Calculated properties

compound & space group & case & experiment & theory & result \\
\hline
Nb2SnO6 & P-3m1 & - & - & SevenNet-0 (machine-learned potential) & VRH shear modulus G 61.50 GPa; Young's modulus (Voigt–Reuss–Hill average) 161.5 GPa; c11 240.5 GPa; c12 129.7 GPa; c13 88.80 GPa; c33 209.9 GPa \\
4H-Ge & - & - & Ge (Fd-3m): shear modulus = 54.5 GPa (isotropic aggregate from single-crystal elastic constants), Young's modulus = 131.6 GPa (isotropic aggregate from single-crystal data) & DFT-r2SCAN & VRH shear modulus G 55.63 GPa; Young's modulus (Voigt–Reuss–Hill average) 133.5 GPa; c11 155.2 GPa; c12 40.50 GPa; c13 25.81 GPa \\
In6P5Sb & Cm & - & - & PET-OMAD-S (machine-learned potential) & VRH shear modulus G 27.44 GPa; Young's modulus (Voigt–Reuss–Hill average) 71.32 GPa \\
ZrHf2O6 & C222 & - & - & DFT-PBEsol & VRH shear modulus G 11.28 GPa; Young's modulus (Voigt–Reuss–Hill average) 32.16 GPa; Poisson's ratio (Hill) 0.426; polycrystalline P-wave velocity 4.629 km s⁻¹; transverse acoustic velocity vT in polycrystalline form 1.662 km s⁻¹ \\
Ca2SbI & P3m1 & - & - & DFT-PBEsol & VRH shear modulus G 4.87 GPa; Young's modulus (Voigt–Reuss–Hill average) 13.79 GPa; c11 43.92 GPa; c12 17.04 GPa; c13 18.82 GPa \\
2H-AlP & - & - & - & DFT-PBE & VRH shear modulus G 45.66 GPa; Young's modulus (Voigt–Reuss–Hill average) 115.7 GPa; c11 150.0 GPa; c12 56.20 GPa; c13 40.87 GPa \\
Al8PAs7 & Pm & - & - & PET-OMAD-S (machine-learned potential) & VRH shear modulus G 36.93 GPa; Young's modulus (Voigt–Reuss–Hill average) 94.07 GPa; Poisson's ratio (Hill) 0.274; Vickers hardness (empirical model) 5.577 GPa; polycrystalline P-wave velocity 5.780 km s⁻¹; transverse acoustic velocity vT in polycrystalline form 3.227 km s⁻¹ \\
rhombohedral graphite (C) & - & starting from R-3m structure 1 & C (Fd-3m): shear modulus = 534 GPa; C (diamond, Fd-3m): Young's modulus = 1000 GPa, Poisson's ratio = 0.07 (298 K) & GFN1-xTB (tight binding) & VRH shear modulus G 110.5 GPa; Young's modulus (Voigt–Reuss–Hill average) 275.3 GPa; total-energy difference E − E_P63/mmc 0.37 meV atom⁻¹; Poisson's ratio (Hill) 0.246 \\
BaBeS4 & P2_1/c & - & - & PET-MAD-S 1.6 (machine-learned potential) & VRH shear modulus G 21.66 GPa; Young's modulus (Voigt–Reuss–Hill average) 56.53 GPa; Poisson's ratio (Hill) 0.305; polycrystalline P-wave velocity 4.729 km s⁻¹; transverse acoustic velocity vT in polycrystalline form 2.505 km s⁻¹; ΘD (elastic) 297.4 K \\
Rb2CaZnF6 & P4/mmm & - & - & PET-MAD-S 1.6 (machine-learned potential) & VRH shear modulus G 31.59 GPa; Young's modulus (Voigt–Reuss–Hill average) 81.10 GPa; c11 118.4 GPa; c12 30.73 GPa; c13 34.59 GPa; c33 126.6 GPa \\
Y2ScInN4 & I-4m2 & - & - & PET-MAD-S 1.6+D3(BJ) (machine-learned potential) & VRH shear modulus G 116.7 GPa; Young's modulus (Voigt–Reuss–Hill average) 287.5 GPa; c11 330.1 GPa; c12 88.75 GPa; c13 108.8 GPa; c33 334.5 GPa \\
Ge3Si7 & Imm2 & - & - & PET-OMAD-S (machine-learned potential) & VRH shear modulus G 47.28 GPa; Young's modulus (Voigt–Reuss–Hill average) 118.8 GPa; Poisson's ratio (Hill) 0.256; Vickers hardness (empirical model) 7.139 GPa; polycrystalline P-wave velocity 6.586 km s⁻¹; transverse acoustic velocity vT in polycrystalline form 3.772 km s⁻¹ \\